First-principles data

According to HSE06, CdZn₄Se₄Te [R3m, rhombohedral] (biaxially strained by -1.6% in the (11-20) plane) has a calculated smallest direct gap of 0.677 eV, an energy relative to the unstrained cell of 4.313 meV/atom and a mean in-plane stress, positive in tension of -1.710 GPa. At the PBEsol level, CsRb₃Tl₂Ag₂Te₄ [Pm, monoclinic] (constrained to the CsRb₃Tl₂In₂Te₄ lattice) shows a calculated smallest direct gap of 1.146 eV. According to HSE06, SrPb2O2Br2 [C2/m] (on the lattice of SrPb2O2Cl2) has a calculated smallest direct gap of 3.301 eV. At the WC level, BeZnSe₂ [Pna2₁, orthorhombic] shows a calculated smallest direct gap of 2.387 eV. According to evGW0@r²SCAN, fluorite-type SrCl₂ (biaxially strained by +2.4% in the (111) plane) has a calculated smallest direct gap of 8.313 eV. When unstrained SrCl2 (Fm-3m) is measured, the band gap is 7.5 eV (Cl K and L2). According to r²SCAN+rVV10, AlSe [R3m, rhombohedral] has a calculated smallest direct gap of 2.627 eV. At the HSE06+D3 level, YTeBr [Pmmn, orthorhombic] (biaxially strained by +1% in the (001) plane) shows a calculated smallest direct gap of 2.303 eV, an energy relative to the unstrained cell of 1.622 meV/atom and a mean in-plane stress, positive in tension of 0.817 GPa. According to HSE06, wurtzite CdS [P6₃mc, hexagonal] (uniaxially strained by -0.75% along [1-100]) has a calculated smallest direct gap of 2.164 eV, an energy relative to the unstrained cell of 0.243 meV/atom and a uniaxial stress, positive in tension of -0.390 GPa. As measured, unstrained CdS (P63mc) has a band gap of 2.42 eV. At the GW (G0W0@HSE06) level, Zn₅Se₃STe [Cm, monoclinic] (+2% (001) biaxial strain, out-of-plane dimension fixed) shows a calculated smallest direct gap of 2.444 eV. According to r2SCAN, Mg₃ZnO₄ [Pmm2, orthorhombic] (biaxially strained by +3% in the (001) plane) has a calculated smallest direct gap of 3.336 eV. According to HSEsol+SOC, InSbGeTe₄ [R3m, rhombohedral] (biaxially strained by -2% in the (0001) plane) (remark: doubtful: the gap is so narrow that the bands may be crossed or inverted) has a calculated smallest direct gap of 0.461 eV. According to HSE06, GaAlBiSb [Cc, monoclinic] has a calculated smallest direct gap of 0.432 eV. According to LDA, Bi₂OS₂ [C2/m, monoclinic] has a calculated smallest direct gap of 1.379 eV. As measured, Bi2OS2 (tetragonal layered, CeOBiS2 type, P4/nmm) has a band gap of 0.99 eV (powder, diffuse reflectance). According to DD-r²SCANH, NaCl-type SrO (biaxially strained by +1.6% in the (001) plane) has a calculated smallest direct gap of 6.190 eV. Measurements on unstrained SrO (NaCl type, Fm-3m) find a smallest direct gap of 5.79 eV (single crystal, 2 K, direct gap at X point). At the N12 level, HfSn2O6 [P-31m] (-1.2% uniaxial strain along [0001]) shows a calculated smallest direct gap of 3.111 eV. According to MGGAC, Sr₄Ga₆O₁₂Te [I-43m, cubic] (constrained to the Sr₄Al₆O₁₂Te lattice) has a calculated smallest direct gap of 3.307 eV.